Simulation summary

With Tersoff (force field), we obtain for CSi3 [P3m1] (-2.4% uniaxial strain along [0001]) a volume of 14.3 Å3/atom. With PET-OMat-S (machine-learned potential), we obtain for Co4SiGe3 [R3] (+1% biaxial strain in the (0001) plane) a volume of 12.2 Å3/atom. In the lab, Tl (P63/mmc) shows a volume of 28.57 Å³/atom (297 K, diffraction). With DFT (PBEsol), we obtain for Tl [P6_3/mmc] a volume of 28.7 Å3/atom. When LaFeO3 (Pnma) is measured, the volume is 12.11 Å³/atom (diffraction). Calculations on LaFeO3 [Imma] with MACE-MPA-0 (machine-learned potential) yield a volume of 12.6 Å3/atom. With PET-OMat-S (machine-learned potential), we obtain for TiCrN2 [P-3m1] a volume of 9.2 Å3/atom. Calculations on Er4Dy7Mn4Pb9 [Cmmm] with DFT (PBE) yield a volume of 25.7 Å3/atom. With PET-MAD-S 1.6 (machine-learned potential), we obtain for BaSrZr2O6 [Fm-3m] (+0.8% biaxial strain in the (111) plane) a volume of 14.7 Å3/atom. With PET-MAD-S 1.6 (machine-learned potential), we obtain for Al3P2As [P3m1] (+0.75% biaxial strain in the (10-10) plane) a volume of 21.5 Å3/atom. With DFT (PBEsol), we obtain for LiMgIn2 [F-43m] (at 6 GPa) a volume of 19.4 Å3/atom. With DFT (PBE), we obtain for Pb2BiTaO6 [P4/mmm] (at 6 GPa) a volume of 14.9 Å3/atom. As measured, Li3PO4 (Pnma) has a volume of 9.93 Å³/atom (diffraction). With MACE-MPA-0+D3(BJ) (machine-learned potential), we obtain for Li3PO4 [Pnma] a volume of 9.9 Å3/atom. Calculations on TiAs [Fm-3m] with DFT (PBEsol) yield a volume of 16.8 Å3/atom. With DFT (PBEsol), we obtain for PbGe5C2 [P3m1] a volume of 17.6 Å3/atom. Calculations on Sc3InN4 [Pm-3m] (-0.8% biaxial strain in the (001) plane) with DFT (PBE) yield a volume of 11.8 Å3/atom. Experimentally, Sb (Fm-3m) has a volume of 24.49 Å³/atom (diffraction). Calculations on fcc Sb [Fm-3m] with DFT (PBE) yield a volume of 27.4 Å3/atom. In experiments on TaS2 (Fmm2), the volume is 35.06 Å³/atom (diffraction). With r2SCAN+D3(BJ), we obtain for 3R-TaS2 [R3m] a volume of 19.4 Å3/atom. With MACE-MPA-0+D3(BJ) (machine-learned potential), we obtain for RbBa4Sb3O [I4/mcm] a volume of 35.3 Å3/atom. Experimentally, In6S7 (P21/m) at ambient pressure has a volume of 22.86 Å³/atom (diffraction). With revPBE+D3(BJ), we obtain for In6S7 [P2_1/m] (at 6 GPa) a volume of 20.4 Å3/atom. Calculations on Al3B5N8 [P3m1] with PBE+D3(BJ) yield a volume of 10.0 Å3/atom. With PBE+D3(BJ), we obtain for Al2PAs [R3m] (-2.4% biaxial strain in the (11-20) plane) a volume of 20.8 Å3/atom. Calculations on Na6GeS [P-6m2] (at 4 GPa) with DFT (PBEsol) yield a volume of 21.7 Å3/atom. Calculations on In2GaTe4 [P3m1] with vdW-DF-C09 yield a volume of 33.9 Å3/atom. With PET-MAD-S 1.6 (machine-learned potential), we obtain for Na2CuCl3 [P-3m1] (at 6 GPa) a volume of 17.6 Å3/atom. As measured, Li2AgBi (F-43m) has a volume of 19.10 Å³/atom (diffraction). Calculations on Li2AgBi [F-43m] with PET-OMat-S (machine-learned potential) yield a volume of 20.1 Å3/atom.